DFT results

Ba2Rh (P-3m1, trigonal); DFT (PBEsol); cell volume per atom 40.1 Å³ per atom
RuPt3 (Pmmm, orthorhombic); DFT (r2SCAN); cell volume per atom 14.9 Å³ per atom
RbAg2RhF6 (R-3); DFT (r2SCAN); cell volume per atom 16.5 Å³ per atom
CdHg3ZnS5 (R3m, rhombohedral), under 0.5 GPa; Stillinger-Weber (force field); cell volume per atom 23.7 Å³ per atom
AgZrZn2 (P4/mmm, tetragonal); hybrid DFT (HSE06); cell volume per atom 17.3 Å³ per atom
HfTe2 (P6_3mc, hexagonal), under 3 GPa; r2SCAN+D3(BJ); cell volume per atom 28.6 Å³ per atom
La2GaSi2Ge (P-6m2, hexagonal); PET-OMat-S (machine-learned potential); cell volume per atom 22.7 Å³ per atom
hexagonal diamond Si (P6_3/mmc, hexagonal), (10-10)-plane biaxial strain: +1.5%; DFT (r2SCAN); cell volume per atom 20.6 Å³ per atom [observed: unstrained Si (Fd-3m): volume 20.02 Å³/atom (diffraction)]
KRbMg3GeP4 (P2, monoclinic), uniaxially strained by +1.2% along [001]; DFT (LDA); cell volume per atom 24.0 Å³ per atom
Ca2AsPS6 (R3, rhombohedral), (0001)-plane biaxial strain: +0.5%; vdW-DF3-opt2; cell volume per atom 24.1 Å³ per atom
Ca10CuAg (I4/mmm, tetragonal), (110)-plane biaxial strain: -2.4%; hybrid DFT (HSE06); cell volume per atom 36.0 Å³ per atom
LuMn2Sb2 (P-3m1, trigonal); AM05+U; cell volume per atom 22.1 Å³ per atom
Cu2HgSnS4 (I-42m); AM05; cell volume per atom 21.1 Å³ per atom
Sc3SnO (Pm-3m, cubic); DFT (r2SCAN); cell volume per atom 17.5 Å³ per atom
SiGe (Pmna, orthorhombic); GFN1-xTB (tight binding); cell volume per atom 23.0 Å³ per atom
VSb2 (I4/mcm); DFT (LDA); cell volume per atom 19.3 Å³ per atom [observed: volume 20.18 Å³/atom (293 K, diffraction)]